Simulation summary

With r2SCAN+D3(BJ), we obtain for monoclinic In4S3Te3 [C2/m] an avg. 1NN shell distance (In site) of 2.756 Å. Calculations on zincblende SiGe [F-43m] (shear strain of +3.6% between the [110] and [001] directions) with PBE (remark: without LO-TO splitting) yield a top zone-centre optical mode of 406 cm⁻¹. As measured, Si0.5Ge0.5 (diamond-type random alloy, Fd-3m) has a highest zone-centre phonon of 490 cm⁻¹ (film, 300 K, Raman scattering). Calculations on trigonal SnSi3O8 [P3m1] with RPBE yield a calculated E_gap of 3.15 eV. Calculations on cubic Zn4SnSiO8 [F-43m] (shear strain of +2.4% between the [110] and [001] directions) with PBEsol (remark: doubtful: the differences between the cells may be largely numerical noise or rounding) yield an electron band mass of 0.24 m₀. With LDA, we obtain for trigonal ZrSn3Se8 [P-3m1] (biaxially strained by -0.75% in the (0001) plane) a cell volume per atom of 24.3 Å³ per atom. With PET-MAD-S 1.6 (machine-learned potential), we obtain for Hg2MgZn3Se6 [Cc] an enthalpy of formation of -0.76 eV atom⁻¹. Calculations on rhombohedral Cu3TeS3Cl [R3m] (biaxially strained by -0.5% in the (11-20) plane) with PBE yield a strain perpendicular to the (11-20) plane of 0.418 %. With PBE+D3(BJ), we obtain for rocksalt CdSe (initial structure: Pnma) a VRH shear modulus G of 31.08 GPa, a VRH Young's modulus of 81.05 GPa, an elastic constant C11 of 123.8 GPa, an elastic constant C12 of 41.70 GPa, an elastic constant C44 of 24.80 GPa and a relative energy (rocksalt phase = 0) of -0.26 meV per atom. When CdSe (P63mc) is measured, the shear modulus is 15 GPa (polycrystal, 298 K) and the Young's modulus is 41 GPa (polycrystal, 298 K).